{"formula": "LaSi2NbO8", "sg": "I-4m2", "case": "Ge substituting for Si (site 1 of 2), 1 in 8", "xc": "HSE06@PBE", "calculated largest spacing between adjacent energy levels near the Fermi level [eV]": 4.304, "calculated occupied-unoccupied gap [eV]": 4.304}
{"formula": "rhombohedral copper chromium disulfide", "sg": "R3m", "lab value": "a = 3.481, c = 18.697 Å (300 K, diffraction)", "xc": "DFT (PBEsol)", "unit cell dimension a [Å]": 3.462, "cell parameter along the c axis [Å]": 18.12}
{"formula": "Hf3Zr2Sn", "sg": "Pmm2", "xc": "DFT (PBE)", "DOS near EF (about ±0.4 eV) [states/eV per atom]": 0.935}
{"formula": "Zn5S3Te2", "sg": "C2", "case": "(100) surface, 4.5 Å film", "xc": "DFT (PBE)", "conduction band minimum below the vacuum level [eV]": 3.21}